First-principles data

formula, symmetry, functional, mean atomic volume [Å3/atom], experiment
CdAl2SO3, R-3m, r2SCAN, 12.3, -
alpha-gallia, "R-3c, no. 167", PET-OMAD-S (machine-learned potential), 9.7, "Ga2O3 (C2/m): volume 10.44 Å³/atom (273 K, diffraction)"
LiH (lithium hydride), "Fm-3m, no. 225", PET-MAD-S 1.6+D3(BJ) (machine-learned potential), 7.6, volume 8.45 Å³/atom (diffraction)
ilmenite cadmium metastannate, "R-3, no. 148", PBEsol, 13.0, -
TeSe, "C2, no. 5", LDA, 27.1, -
WMoO6 (tungsten molybdenum oxide), "Pm, no. 6", vdW-DF-C09, 12.2, -
Si6Sn3GeC2, "P3, no. 143", PBEsol, 19.1, -
SnPbSTe, "R3m, no. 160", PBE, 30.0, -